Calculated properties

When RuNi₂Si₆ in P-3m1 (+2.4% (0001) biaxial strain) is calculated with DFT (PBEsol), the strain normal to the (0001) plane is -1.559 %.
When HfZrN₂ in P-6m2 is calculated with RPBE, the density of states within about 0.2 eV of the Fermi level is 0.284 states/eV per atom and the mean Fermi velocity is 5.609 10⁵ m/s.
When Ho₅Co₂Hg₂In₂ in Pbam is calculated with DFT (PBE) (remark: 4f levels left out), the calculated gap between filled and empty bands at the mesh's k-points, which can be wider than the band gap (0 if under 0.1 eV) is 0.00 eV.
We ran DFT (PBEsol) on Pt3Zn in Pm-3m (on the lattice of Pt3Sn) and found that its density of states within about 0.2 eV of the Fermi level is 0.993 states/eV per atom, its mean Fermi velocity is 3.976 10⁵ m/s, its shear modulus (Hill average) is 48.73 GPa, its Young's modulus (Hill average) is 130.8 GPa, its elastic constant C11 is 183.8 GPa and its elastic constant C12 is 115.5 GPa.
We ran GW (G₀W₀@PBEsol) on InAlO₃ in P6₃/mmc and found that its calculated band gap is 4.10 eV.
When KLaSn₂O₆ in P4/mmm (P4/mmm starting geometry) is calculated with DFT (PBE) (remark: doubtful: it includes the strain energy of another functional's geometry), the energy of formation is -2.08 eV per atom.
We ran DFT (r2SCAN) on Ba₃ZrTi₂O₉ in Pmm2 and found that its calculated band gap is 2.57 eV.
When YInGa₂N₄ in Pmmm is calculated with DFT (PBE) (remark: doubtful), the density of states within about 0.2 eV of the Fermi level is 0.120 states/eV per atom.
We ran DFT (PBE) on SnPbSTe in R3m and found that its calculated smallest direct gap is 1.050 eV.
When a two-dimensional structure of chromium(III) oxychloride (+1.6% in-plane biaxial strain) is calculated with RPBE+U, the ionization potential is 7.25 eV.
We ran SevenNet-0 (machine-learned potential) on lead scandium tantalate in P4/mmm (same cell size and shape as Ba₂ScTaO₆) and found that its lowest optical phonon at the zone centre (negative if imaginary) is -195.4 cm⁻¹.
When LaHfNO2 in Pmma (at 3 GPa) is calculated with DFT (PBEsol), the volume is 13.6 Å³ per atom.
When CdCO3 in Pnma is calculated with DFT (PBE), the mean electron mass is 0.57 electron masses.
Experimentally, unstrained MgAg (Pm-3m) has a band gap of 0 eV (metallic, no gap). We ran r2SCAN+D4 on MgAg in R-3m ((0001) in-plane biaxial strain of -4.5%, no out-of-plane cell relaxation) and found that its calculated band gap is 0.00 eV.
When Al₃P₂As in P3m1 is calculated with PBEsol+D3(BJ)-ATM, the volume is 20.8 Å³ per atom.
When MoFe₂Al in I4/mmm is calculated with MACE-MPA-0 (machine-learned potential) (remark: doubtful), the shear modulus (Hill average) is 88.56 GPa, the Young's modulus (Hill average) is 233.3 GPa, the Poisson's ratio (Hill average) is 0.317, the longitudinal speed of sound in a polycrystal is 6.534 km/s, the transverse speed of sound in a polycrystal is 3.383 km/s and the elastic Debye temperature is 484.7 K.
When RhCo₆Ni₅ in P3m1 is calculated with PET-OMat-S (machine-learned potential), the energy of formation is 0.03 eV per atom.
We ran DFT (PBEsol) on In₄PAs₃ in R3m (+4.5% (0001) biaxial strain) and found that its lattice constant a is 4.462 Å, its lattice constant c is 40.75 Å, its density is 5.070 g/cm³, its mean distance to the nearest neighbour is 2.622 Å, its shortest distance from In to its first shell of neighbours is 2.558 Å and its longest distance from In to its first shell of neighbours is 2.697 Å.
We ran MACE-MPA-0 (machine-learned potential) on K₂TaBiO₆ in P4/mmm (remark: without LO-TO splitting) and found that its top optical phonon is 690 cm⁻¹.
We ran DFT-LDA on Ti₂TaMoSe₈ in Pmm2 (-2.4% (010) biaxial strain) and found that its volume is 19.6 Å³ per atom.
We ran DFT-LDA on MoV₄P₅ in R-3m (at a pressure of 8 GPa) and found that its density of states within about 0.2 eV of the Fermi level is 0.929 states/eV per atom.
As measured, unstrained WSe2 (P63/mmc) has a highest zone-centre phonon of 310 cm⁻¹ (resonant Raman scattering). We ran rev-vdW-DF2 on 2H-tungsten diselenide (+1% (0001) biaxial strain) (remark: without LO-TO splitting) and found that its top optical phonon is 297 cm⁻¹.
When BaAg₂ZrTe₄ in Cmm2 is calculated with DFT (PBE), the lattice constant a is 8.798 Å, the lattice constant b is 10.61 Å, the lattice constant c is 6.092 Å, the density is 5.577 g/cm³, the mean distance to the nearest neighbour is 2.842 Å and the shortest distance from Ba to its first shell of neighbours is 3.309 Å.
When RbSrFe₄As₄ in C2/m is calculated with DFT (PBEsol), the density is 6.176 g/cm³, the mean distance to the nearest neighbour is 2.494 Å, the lattice constant b is 3.805 Å, the lattice constant c is 7.602 Å, the β of the conventional cell is 106.1 ° and the mean distance from the Rb site to its 20 nearest neighbours is 3.591 Å.
When Cd₃In in Immm (ε_[100] = +0.8%, uniaxial) is calculated with PBE+D3(BJ) (remark: doubtful), the energy relative to the unstrained cell is 0.540 meV/atom.
In experiments on unstrained NaFeO2 (β, Pna21), the ordered moment is 4.2 μB (for Fe, 290 K). When sodium ferrite in C2/m (+1% (001) biaxial strain) is calculated with AM05, the largest spin moment on one atom is 3.620 μB, the energy relative to the unstrained cell is 1.962 meV/atom and the mean in-plane stress, positive in tension is 2.892 GPa.
As measured, HgSe (F-43m) has a density of 8.21 g/cm³ (cubic, 298 K) and a = 6.084 Å (zincblende, 298 K). When zinc-blende mercury selenide is calculated with DFT (r2SCAN), the density is 7.816 g/cm³, the mean distance to the nearest neighbour is 2.682 Å, the lattice constant a is 6.194 Å and the mean distance from the Se site to its 4 nearest neighbours is 2.682 Å.
When Al₃GaP₄ in Cm (ε_[010] = +1.2%, uniaxial) is calculated with DFT (PBEsol), the static permittivity is 11.2.
Measurements on GaAlO3 (alloy, R-3c) find a band gap of 6.45 eV (film, XPS energy-loss onset). When GaAlO₃ in Cm is calculated with DFT (PBE), the calculated band gap is 2.92 eV.
We ran DFT-LDA on hcp silver ((0001) in-plane biaxial strain of -3%, no out-of-plane cell relaxation) (remark: doubtful) and found that its density of states within about 0.2 eV of the Fermi level is 0.282 states/eV per atom and its energy relative to the unstrained cell is 32.18 meV/atom.
When PbHgTe₂ in P3m1 is calculated with r2SCAN+D3(BJ), the volume is 38.3 Å³ per atom.
We ran PBE+U on Sr₃Cr₂O₆ in R-3c and found that its lattice constant a is 9.738 Å and its lattice constant c is 10.89 Å.